First-principles data

rock-salt AlP (Fm-3m) was studied in r²SCAN, where its bulk modulus equals 111 GPa. In the lab, AlP (F-43m) shows a bulk modulus of 95 GPa.
SnZnGe2O6 (R3, no. 146) (R3-type order, 29% pairs of dissimilar atoms) was studied in SevenNet-l3i5 (machine-learned potential), where its formation energy equals -1.34 eV per atom.
MgSc2Ni (P4/mmm, no. 123) was studied in LDA, where its volume equals 18.2 Å³ per atom.
Na2Fe2OSe2 (I4/mmm, no. 139) (moments aligned ↑↑↓↓) was studied in GAM, where its net magnetic moment equals 0.00 μB per atom.
Within HSE, hcp Cu (P63/mmc, no. 194) (+1.5% isotropic strain within the (0001) plane) is found to have a computed band gap of 0.00 eV. Measurements on unstrained Cu (Fm-3m) find a band gap of 0 eV (a metal, no gap).
K2NiF4-type Ca2GeO4 (I4/mmm) was studied in mBJ, where its onset of strong absorption (10 per μm) equals 6.373 eV, its reflectance at 589 nm equals 8.262 %, its refractive index at 589 nm equals 1.807, its extinction coefficient at 589 nm equals 0.000, its refractive index at 193 nm equals 2.257 and its extinction coefficient at 193 nm equals 0.158.
PtSe2 (R-3m, no. 166) was studied in vdW-DF2, where its volume equals 25.8 Å³ per atom. Measurements on PtSe2 (P-3m1) find a volume of 20.18 Å³/atom (diffraction).
Within r²SCAN, VWCN (P3m1, no. 156) is found to have a density of states within about 0.2 eV of the Fermi level of 0.539 states/eV per atom.